TaWSe4 [C2/m], sheet, 2 layers; LDA; workfunction: 5.62 eV
manganese zinc sulfide (MnZnS2) [P3m1], (11-20) face, thickness t = 3.8 Å; LDA (remark: not the ground state); computed E_g: 1.02 eV
ordered Ge0.5Si0.5O2 [Cmmm], (010) face, thickness t = 12.4 Å; LAK; computed E_g: 2.96 eV
CdCl2 [R-3m]; r²SCAN+D3(BJ); computed E_g: 4.06 eV; vs experimental value: band gap 6.4 eV (single crystal, near-normal-incidence reflectance)
Ba-Sr-Al-Ga compound BaSrAl7Ga [Cm]; PBE+D3(BJ) (remark: doubtful: it includes the strain energy of another functional's geometry); formation energy referenced to the C2/m phases of BaSrGa8 and BaSrAl8: -13.33 meV/atom
Ge2Sc2Se5 [P-3m1]; LDA; computed min. direct gap: 0.703 eV
NbAlMo [P3m1], (11-20) surface, 9.0 Å film; PBEsol; workfunction: 4.51 eV
inverse spinel Mg2TiO4 [Imma], neutral Mg-on-Ti antisite, 28-atom cell; PBE; net spin magnetisation per cell: 1.999 μ_B; highest spin moment of any atom: 0.274 μ_B
B1 barium selenide, (001) face, thickness t = 13.3 Å; PBE+D3 (remark: doubtful: it includes the strain energy of another functional's geometry); surface energy: 0.40 J/m^2
beryllium zinc telluride (Be3ZnTe4) [R3m], Al at the Be position (AlBe) (site 1 of 3), 1 out of 12; PBEsol; lattice parameter a: 4.084 Å; c lattice constant: 39.83 Å; mean distance between the dopant and its 4 nearest neighbours: 2.634 Å; relative change in mean atomic volume: 1.785 %
Cs4AgAu3O4 [Fmm2]; PBE+D3(BJ); formation energy referenced to the I4/mmm phases of CsAuO and CsAgO: -4.637 meV/atom
CuPt-ordered Ga2AsSb [R3m], (11-20) surface, 6.4 Å film; r2SCAN; IP: 5.00 eV
LuScAu2Sn2 [P-4m2]; LDA (VWN) (remark: doubtful: the gap is so narrow that the bands may be crossed or inverted); computed E_g: 0.08 eV
CsCl-type SiRu, (110) face, thickness t = 4.1 Å; PBE; DOS near E_F (about ±0.2 eV): 0.773 states/eV per atom
chalcopyrite zinc silicon arsenide, at a (001) biaxial strain of -1%, indices referred to the ordered structure's axes; PBE; computed widest gap in the density of states around E_F: 1.171 eV; computed energy gap between occupied and unoccupied states: 1.171 eV; vs experimental value: unstrained ZnSiAs2 (I-42d): band gap 1.7 eV
tantalum niobium nitride (Ta2NbN3) [P3], Mo at the Nb position (MoNb) (3-fold site), 1 out of 6; r2SCAN; DOS near E_F (about ±0.4 eV): 0.151 states/eV per atom
thorium [Fm-3m], (110) face, thickness t = 7.0 Å; r²SCAN+SOC; workfunction: 3.20 eV; vs experimental value: Th (fcc (α-Th), Fm-3m): work function 3.4 eV
A15 Mo3Al; LDA; ΔH_f: -0.25 eV/atom
titanium tantalum silicide (TiTaSi4) [Amm2], (010) face, thickness t = 3.5 Å; PBEsol; DOS near E_F (about ±0.2 eV): 0.973 states/eV per atom
Ir-Rh compound Ir3Rh [I4/mmm], (100) face, thickness t = 7.6 Å; PBEsol; surface energy: 3.29 J/m^2
In4Ga2Se5S [Cm], isolated sheet, thickness 1 layer; PBE+D3(BJ); energy of cleavage: 0.30 J/m^2
GeC7 [P-43m], Si substituting for Ge, 1 in 8; PBEsol (remark: doubtful: it includes the strain energy of another functional's geometry); ΔE_sub: -2.22 eV
zirconium tantalum carbide (ZrTa2C3) [Immm], (001) face, thickness t = 14.5 Å; vdW-DF-cx; DOS near E_F (about ±0.2 eV): 0.301 states/eV per atom
Sn4SeSO6 [R3m]; MACE-MPA-0 (machine-learned potential); transverse sound velocity v_t of the polycrystalline aggregate: 2.552 km s⁻¹; Debye characteristic temperature from elastic data: 326.9 K
MoSTe [R3m]; HSEsol; computed E_g: 0.74 eV
Hf3Si3N8 [R3], C at the N position (CN) (next to 2 Si), 1 out of 16; PBE; c lattice constant: 6.596 Å; mean distance between the dopant and its 2 nearest neighbours: 1.920 Å; relative change in mean atomic volume: -0.103 %
Mg-Hg compound MgHg2, (001)-cut slab, thickness: approx. 14 Å, indexing: ordered cell, substitution: Pb for outermost Hg; vdW-DF-C09; computed E_g: 0.00 eV
indium gallium aluminum sulfide (In2GaAlS6) [R3]; LDA; computed E_g: 0.63 eV
palladium gold silver antimonide (PdAu2Ag2Sb) [P-4m2]; PBEsol; DOS near E_F (about ±0.4 eV): 0.406 states/eV per atom
yttrium thallium phosphide (Y3TlP4) [Pm-3m], neutral vacant P site (VP) (next to 6 Y), 32-site supercell, all Δμ = 0 relative to the elemental phases; LDA (remark: doubtful: it includes the strain energy of another functional's geometry); formation energy: 3.37 eV
Al3NPAs [P3m1], Ge at the As position (GeAs), 25% Ge-doped; LDA; computed energy gap between occupied and unoccupied states: 0.000 eV
ordered Ge0.25Si0.75O2 [C2]; PBEsol; V/N: 14.7 A^3/atom